WC gives TiZrCN (space group P4/mmm) a density of states within about 0.2 eV of the Fermi energy of 0.332 states/eV per atom and a mean magnitude of the group velocity on the Fermi surface of 6.076 10⁵ m/s.

DFT (PBE) predicts that C_N (site 4 of 4) in Hf2Ti5N7 (space group C2/m) (14.3% C doping) has a density of states within about 0.4 eV of the Fermi energy of 0.379 states/eV per atom.

r2SCAN meta-GGA predicts that neutral v_N (site 7 of 8) in Al3B5N8 (space group Cm) (supercell of 32 atoms) (remark: doubtful) has a total magnetization of the cell of 0.220 μ_B and a maximum local spin moment of 0.060 μ_B.

SevenNet-0+D3(BJ) (machine-learned potential) gives N_O in rutile TiO2 ((001)-oriented, in-plane biaxial strain of -1.2%, 1 of 16 sites doped) a ΔE_sub of 4.4 eV.

DFT (PBEsol) predicts that neutral v_Ta in BaTa3O6 (space group Cm) (supercell of 30 atoms) has a density of states within about 0.4 eV of the Fermi energy of 0.317 states/eV per atom.

DFT (PBE) gives a neutral Zr vacancy in HfZrO4 (space group P-4m2) (24-atom cell, from the pure elements) (remark: doubtful: it includes the strain energy of another functional's geometry) an E_form of 15.8 eV.

DFT (PBE) predicts that Y_Zr (site 2 of 2) in HfZr3O8 (space group Pmm2) (1/6 substitution) (remark: doubtful: the moment doesn't fit the electron count, so bands are partly filled on this k-mesh) has a total magnetization of the cell of 0.742 μ_B and a maximum local spin moment of 0.111 μ_B.

PBE0@PBE gives the (0001) surface of quartz (SiO2) (space group P3121) (12.9 Å slab) an ionization potential of 10.2 eV. In the lab, SiO2 (amorphous) shows an ionisation energy of 9.4 eV.

LDA+U predicts that a neutral Na vacancy (site 3 of 3) in Na14Mn2O9 (space group P-3) (25-atom cell) has a total magnetization of the cell of 9 μ_B and a maximum local spin moment of 4.424 μ_B.

PBE+D3(BJ) predicts that Cu2STe (space group P4mm) (remark: without LO-TO splitting) has a highest-frequency Γ mode without LO–TO splitting of 288 cm⁻¹.

PET-OMAD-S+D3(BJ) (machine-learned potential) predicts that a sheet of BiInSe2Te (space group R3m) (1 layer) has a cleavage energy of 0.7 J/m².

DFT (PBE) gives SrMg2 Laves phase (remark: doubtful: it includes the strain energy of another functional's geometry) a ΔHf of -0.1 eV atom⁻¹. As measured, it has a formation enthalpy of -21.4 kJ/mol, or -0.0738 eV per atom.

DFT (PBEsol) predicts that a (11-20)-oriented slab of CoAg (film thickness ~8 Å) has an a-axis lattice constant of 4.479 Å, a unit-cell edge length b of 4.616 Å, a mean distance to the closest neighbouring atom of 2.434 Å and a geometric thickness (center to center of the outermost atoms) of 7.072 Å.

MACE-MPA-0+D3(BJ) (machine-learned potential) predicts that C_N (next to 3 Sc and 3 Y) in YScAlN3 (space group P3m1) (1/12 substitution) has a ΔE_sub of 4.0 eV.

DFT-LDA gives RbC8 (space group P6/mmm) a shear modulus (VRH average) of 74.50 GPa, a Hill-averaged Young's modulus of 182.9 GPa, a C11 of 638.1 GPa, a C12 of 98.61 GPa, a C13 of 10.21 GPa and a C33 of 54.65 GPa.

DFT (PBEsol) gives TiTaRu2 (space group P4/mmm) a ΔHf of -0.5 eV atom⁻¹.